Simulation summary

According to r²SCAN, Hf1 O8 Sn6 in R3̄ (remark: with spin-orbit coupling) has an energy relative to the most stable decomposition products of 94 meV per atom.
According to optB86b-vdW, 2H-vanadium diselenide in P6₃/mmc has an interlayer slip barrier per unit area of 1.93 meV/Å² and an energy barrier for interlayer sliding at the more resistant gap if two exist of 1.93 meV/Å².
At the r2SCAN+rVV10 level, the (001) surface of Cs4Ca3I10 in I4/mmm shows a surface energy of 0.12 J/m².
At the r2SCAN0 level, Ca1 F6 Te1 in R3m shows a calculated minimum direct band gap of 7.68 eV and a crystallographic density D_x of 3.24 g/cm³.
At the r²SCAN level, a neutral missing In atom in In2 N1 V2 in R3̄m (In-rich conditions) shows a formation energy E_f of 1.38 eV.
At the r²SCAN level, Al3 Co1 O6 in R3 shows an average volume per atom of 8.5 Å³/atom.
According to HSE06, Ag1 Al16 Ga8 In7 O48 in P2 has an average volume per atom of 11.6 Å³/atom.
According to r²SCAN, Mn4 N5 Sc1 in C2/m has a maximum local magnetic moment of 3.28 Bohr magnetons, a saturation magnetic polarisation J_s of 0.00 T, a magnitude of the spin polarisation P at the Fermi energy of 0.00 % and an energy of the lowest non-ferromagnetic order relative to the ferromagnetic state of -76 meV per magnetic atom.
According to r2SCAN+rVV10, CrTeO6 in P21 has a ΔH_f of -1.32 eV per atom.
At the r²SCAN level, Ru1 Sb1 Sr1 Ti2 in P4/nmm shows a magnetic moment of 0.00 μB per atom.
At the r²SCAN level, Ta17 Ti8 W7 in Fm3̄m shows a rigidity modulus of 54 GPa and an E-modulus of 148 GPa.
According to r2SCAN+rVV10, Bi1 Nb2 S4 Sn1 in R3̄m has a crystallographic density D_x of 6.24 g/cm³, an energy relative to the most stable decomposition products of 42 meV per atom, an atomization energy per atom of 4.94 eV per atom and a D(E_F) of 0.34 per eV per atom.
According to r2SCAN+rVV10, SrZnOS (strontium zinc oxysulfide) in P6₃mc has a ΔH_f of -2.08 eV per atom.
According to r²SCAN, LuVO4 in Cmcm has a ΔH_f of -3.17 eV per atom.
According to r2SCAN+rVV10, F6 Ga2 Hg1 in Fd3̄m has an average volume per atom of 14.3 Å³/atom.
At the r2SCAN+rVV10 level, Ge3Mo2O12 in P2/m shows an average volume per atom of 10.6 Å³/atom.
At the r²SCAN level, a (0001) slab of Ir1 Pt2 in P3̄m1 shows a WF of 5.64 eV.
According to r²SCAN, F2 La3 S2 in R3̄m has an average volume per atom of 21.7 Å³/atom.
Experimentally, In2 P2 Sr1 (P63/mmc) has a volume of 25.86 Å³/atom (90 K, diffraction). At the r2SCAN+rVV10 level, In2 P2 Sr1 in P6₃/mmc shows an average volume per atom of 26.1 Å³/atom.
According to HSE06, Ag2BeGeS4 in Pmn21 has a ΔH_f of -0.51 eV per atom.
At the PBEsol level, Ni2 Ta1 Te3 in P2₁/m shows a rigidity modulus of 18 GPa and an E-modulus of 46 GPa.
At the r²SCAN level, Sr5CdP2F in I4/mcm shows a ΔH_f of -1.48 eV per atom.
At the PBEsol level, Hf2TaWC4 in P63/mmc shows a bulk modulus B_0 of 311 GPa.
According to r²SCAN, the (102) surface of Ir2Ga2Sn in P-4c2 (slab: large) has a r2SCAN-calculated hydrogen adsorption energy ΔE_H of -0.63 eV.
According to r²SCAN, CoSn-type NiIn has a rigidity modulus of 59 GPa and an E-modulus of 152 GPa.
As measured, Li2WO4 (R-3) has an optical gap of 3.5 eV (indirect-transition Tauc fit, Kubelka-Munk Tauc plot). According to GW (G0W0@r2SCAN), lithium tungstate-I (start: r²SCAN) has a calculated band gap of 8.12 eV.
According to r²SCAN, N38 Ti31 in P4̄m2 has a calculated band gap of 0.00 eV.
At the r²SCAN level, a (101̄1) slab of ordered Ge₀.₁₂₅Si₀.₈₇₅ in R3̄m shows a surface energy of 1.44 J/m².
According to r²SCAN, Bi4Ni6O19 in I23 has a calculated band gap of 0.00 eV.
At the HSEsol level, As2 Ca1 Si1 in I4̄2d shows a calculated minimum direct band gap of 1.98 eV, a calculated E_gap with SO coupling of 1.45 eV, a crystallographic density D_x of 3.85 g/cm³ and an energy relative to the most stable decomposition products of 72 meV per atom.
At the a Pourbaix diagram (r2SCAN, with tabulated energies of ions and oxides) level, N5 Ti4 V1 in C2/m (pH: 7) shows an aqueous decomposition free energy ΔG_pbx at 0 V and pH 7 of 0.89 eV per atom, a fraction of non-O, non-H atoms dissolved or released as gas at pH 7 and 0 V of 50 % and a Pilling–Bedworth ratio for the O-containing solids formed at pH 7 and 0 V of 1.7.
According to r²SCAN, a neutral missing Ca atom in Ba4 Bi1 Ca1 Ge2 in I4/mcm has a change in total supercell magnetisation on introducing a vacancy of -1.48 Bohr magnetons.